Calculated properties

Calculations on Ruddlesden-Popper Ba2PbO4 in I4/mmm, no. 139 (strained +3.6% in shear between [001] and [110]) with HSE06@PBE yield a calculated smallest direct gap of 2.828 eV.
Calculations on scotlandite (PbSO3) with HSE06@PBE (remark: doubtful: the step to a band edge, which was taken from another method's bands, may not hold here) yield a calculated smallest direct gap of 4.426 eV.
Experimentally, PbSnO3 (Fd-3m) at ambient pressure has a band gap of 2.8 eV (powder, UV-vis diffuse reflectance). With PBE, we obtain for cubic perovskite PbSnO3 in Pm-3m (at 4 GPa, started as Pmmm) a calculated smallest direct gap of 2.479 eV.
With LDA, we obtain for an ultrathin sheet of GaCl3 a calculated smallest direct gap of 3.976 eV.
With GW (G₀W₀@PBE), we obtain for ZrSn2SiO8 in C2/m a calculated smallest direct gap of 3.724 eV.
With HSE06, we obtain for Pb3S2Se in P-3m1, no. 164 (-0.8% (0001) biaxial strain) a calculated smallest direct gap of 0.454 eV.
Calculations on an ultrathin sheet of SnS2 with HSEsol yield a calculated smallest direct gap of 2.593 eV.
With PBE0@PBE, we obtain for ZnSiN2 in R3m, no. 160 (+1.2% (0001) biaxial strain) a calculated smallest direct gap of 2.782 eV.